Calculated properties

compound & symmetry & theory & remark & formation energy [eV per atom] & measured \\
\hline
GaIn2N4Sc & R-3m & LDA & - & -0.65 & - \\
AlCu2Ru & F-43m & PBE & - & -0.16 & - \\
PbPtSeTe & R3m & PET-OMAD-S (machine-learned potential) & - & -0.24 & - \\
Cu2GeLi & Fm-3m & MS2 & - & -0.19 & - \\
LaMg2Ge2 & P-3m1 & WC & doubtful: it includes the strain energy of another functional's geometry & -0.51 & - \\
CN3Ti4 & Pm-3m & PBEsol & - & -1.72 & - \\
K3NaI4 & Pm-3m & r2SCAN & doubtful: it includes the strain energy of another functional's geometry & -1.74 & - \\
BiSr2 & I4/mmm & r2SCAN+rVV10 & doubtful: it includes the strain energy of another functional's geometry & -0.93 & - \\
As2CdO6 & P-31m & LDA & - & -1.52 & - \\
Ga2Ti & I4/mmm & r2SCAN+SOC & - & -0.22 & - \\
chalcopyrite-type LiN2P & - & PET-MAD-S 1.6 (machine-learned potential) & - & -0.99 & - \\
ordered Cs0.75K0.25H & Pm-3m & PET-OMAD-S (machine-learned potential) & - & -0.18 & - \\
AlNaSi & P4/nmm & revPBE+D3(BJ) & doubtful: it includes the strain energy of another functional's geometry & -0.07 & - \\
CNbSi & P4/nmm & SevenNet-0 (machine-learned potential) & - & -0.24 & - \\
Hf2N3Ti & P-3m1 & PET-MAD-S 1.6 (machine-learned potential) & - & -1.93 & - \\
CNTiV & P3m1 & WC & - & -0.93 & - \\
Hf2RuC & P63/mmc & PBE & doubtful: it includes the strain energy of another functional's geometry & -0.58 & - \\
ordered Mg0.5Cd0.5Se & R-3m & PW91 & - & -0.87 & - \\
AsGa3P2 & I-4m2 & PBE & doubtful: it includes the strain energy of another functional's geometry & -0.37 & - \\
CaCuP & P6_3/mmc & LDA & - & -0.94 & - \\
ordered CdTe0.25S0.75 & Cm & PBEsol & - & -0.53 & - \\
ordered Cd0.5Zn0.5O & I4_1/amd & PBEsol & - & -1.17 & - \\
ordered AlP0.5Sb0.5 & R3m & PBEsol & - & -0.26 & - \\
AgRuTa2 & I4/mmm & PBEsol & - & 0.07 & - \\
FeNb4Ru3Sb4 & P-43m & PBEsol & - & -0.40 & - \\
InNa3S6Sc2 & C2/m & PBEsol & - & -1.47 & - \\
Ga2Hf & P6/mmm & PBEsol & - & -0.36 & - \\
antiperovskite AlCTi3 & - & r2SCAN & - & -0.70 & - \\
L21 AlHfNi2 & - & TPSS & doubtful: it includes the strain energy of another functional's geometry & -0.63 & formation enthalpy -232.8 kJ/mol (high-temperature direct synthesis calorimetry) \\
Al2As2GaP & I-4m2 & PBE & - & -0.50 & - \\
CuMgPdSn & F-43m & optB88-vdW & - & -0.36 & - \\
ScYAl2N4 & R3m & PBEsol & - & -1.51 & - \\